Computed values

HgTe2O5 [P21/c]
functional: r2SCAN
optical dielectric constant: 4.48

monoclinic Tl2I3Br [P21/m]
functional: r2SCAN
optical dielectric constant: 6.52

K5HfTe3Cl3 [P21/m]
functional: r2SCAN
optical dielectric constant: 5.04

triclinic BaGa2SnSe6 [P1]
functional: r2SCAN
optical dielectric constant: 6.42
lowest optical phonon frequency ω_opt(Γ): 39 cm⁻¹
highest zone-centre vibrational frequency including the LO shift: 277 cm⁻¹

monoclinic RbBiTi2O6 [Pm]
functional: LDA
optical dielectric constant: 6.42
lowest optical phonon frequency ω_opt(Γ): -70 cm⁻¹
highest zone-centre vibrational frequency including the LO shift: 854 cm⁻¹

anatase-type SnO2
functional: r2SCAN
optical dielectric constant: 3.75
experiment: SnO2 (rutile, P42/mnm): electronic permittivity = 4 (directional average)

orthorhombic Be2VO3F3 [I212121]
functional: r2SCAN
optical dielectric constant: 2.37
lowest optical phonon frequency ω_opt(Γ): 9 cm⁻¹
highest zone-centre vibrational frequency including the LO shift: 1064 cm⁻¹

triclinic K2InAlF8 [P1]
functional: r2SCAN
optical dielectric constant: 1.95
lowest optical phonon frequency ω_opt(Γ): 34 cm⁻¹
highest zone-centre vibrational frequency including the LO shift: 714 cm⁻¹
mean wavenumber of the polar vibrational modes: 126 cm⁻¹

NaZrHO2 [P4mm]
functional: r2SCAN
optical dielectric constant: 4.17

TlIn5S8 [C2/m]
functional: r2SCAN
optical dielectric constant: 7.09

hexagonal BaLaAgBr6 [P-6]
functional: r2SCAN
optical dielectric constant: 4.12

KNa2B3O6 [Cc]
functional: r2SCAN
optical dielectric constant: 2.35
minimum optical vibrational frequency: 72 cm⁻¹
highest zone-centre vibrational frequency including the LO shift: 1567 cm⁻¹
Pekar factor 1/ε∞ − 1/ε_0: 0.286

RbTa(PO4)2 [C2/m]
functional: r2SCAN
optical dielectric constant: 2.84

Ba2Mg2SeS3 [Cm]
functional: r2SCAN
optical dielectric constant: 4.56

monoclinic KSbS2 [C2/c]
functional: r2SCAN
optical dielectric constant: 5.07
lowest optical phonon frequency ω_opt(Γ): 50 cm⁻¹
highest zone-centre vibrational frequency including the LO shift: 348 cm⁻¹

ScCl3 [P63/mcm]
functional: r2SCAN
optical dielectric constant: 2.89
minimum optical vibrational frequency: 46 cm⁻¹
highest zone-centre vibrational frequency including the LO shift: 409 cm⁻¹
maximum refractive index n over all polarization directions: 1.86
largest principal value of Z*(Sc): 4.93 e

triclinic Nd6Ti8O25 [P-1]
functional: r2SCAN
optical dielectric constant: 5.38
lowest optical phonon frequency ω_opt(Γ): 28 cm⁻¹
highest zone-centre vibrational frequency including the LO shift: 1036 cm⁻¹
mean wavenumber of the polar vibrational modes: 174 cm⁻¹

CrVO4-type GaPO4 [Cmcm]
functional: r2SCAN
optical dielectric constant: 3.09
minimum optical vibrational frequency: 114 cm⁻¹
highest zone-centre vibrational frequency including the LO shift: 1223 cm⁻¹
Pekar factor 1/ε∞ − 1/ε_0: 0.222
experiment: GaPO4 (P3121): electronic permittivity = 2.57 (optical)

orthorhombic Bi2SiO5 [Cmc21]
functional: r2SCAN
optical dielectric constant: 4.55
lowest optical phonon frequency ω_opt(Γ): 56 cm⁻¹
highest zone-centre vibrational frequency including the LO shift: 1075 cm⁻¹

TlPt2S3 [P63mc]
functional: r2SCAN
optical dielectric constant: 12.29

trigonal Li2HF [P3m1]
functional: r2SCAN
optical dielectric constant: 2.34
lowest optical phonon frequency ω_opt(Γ): 122 cm⁻¹
highest zone-centre vibrational frequency including the LO shift: 1146 cm⁻¹
mean wavenumber of the polar vibrational modes: 443 cm⁻¹

tetragonal RbAlO2 [I-42d]
functional: r2SCAN
optical dielectric constant: 2.71
minimum optical vibrational frequency: 65 cm⁻¹
highest zone-centre vibrational frequency including the LO shift: 941 cm⁻¹
width of the negative-permittivity region between 770 and 1250 cm⁻¹: 66 cm⁻¹

tetragonal ThGeO4 [I41/amd]
functional: r2SCAN
optical dielectric constant: 3.73
lowest optical phonon frequency ω_opt(Γ): 107 cm⁻¹
highest zone-centre vibrational frequency including the LO shift: 832 cm⁻¹

hexagonal CaZnPCl [P63mc]
functional: r2SCAN
optical dielectric constant: 5.81

orthorhombic Ga2Se2S [Imm2]
functional: r2SCAN
optical dielectric constant: 6.44

cubic ThPtGe [F-43m]
functional: r2SCAN
optical dielectric constant: 24.45
lowest optical phonon frequency ω_opt(Γ): 104 cm⁻¹
highest vibrational frequency: 155 cm⁻¹

monoclinic CaLuReO6 [P2]
functional: r2SCAN
optical dielectric constant: 3.36
lowest optical phonon frequency ω_opt(Γ): 20 cm⁻¹
highest zone-centre vibrational frequency including the LO shift: 1014 cm⁻¹

trigonal CaAs2O6 [P-31m]
functional: r2SCAN
optical dielectric constant: 3.35
lowest optical phonon frequency ω_opt(Γ): 193 cm⁻¹
highest zone-centre vibrational frequency including the LO shift: 786 cm⁻¹
mean wavenumber of the polar vibrational modes: 285 cm⁻¹

tetragonal BaPb2F6 [I4/mmm]
functional: r2SCAN
optical dielectric constant: 2.86

LiAl(CN2)2 [I-42d]
functional: r2SCAN
optical dielectric constant: 2.85

calcite-type ScBO3
functional: r2SCAN
optical dielectric constant: 3.63
lowest optical phonon frequency ω_opt(Γ): 188 cm⁻¹
highest zone-centre vibrational frequency including the LO shift: 1383 cm⁻¹
mean wavenumber of the polar vibrational modes: 274 cm⁻¹

LiGeBr3 [R-3]
functional: r2SCAN
optical dielectric constant: 4.63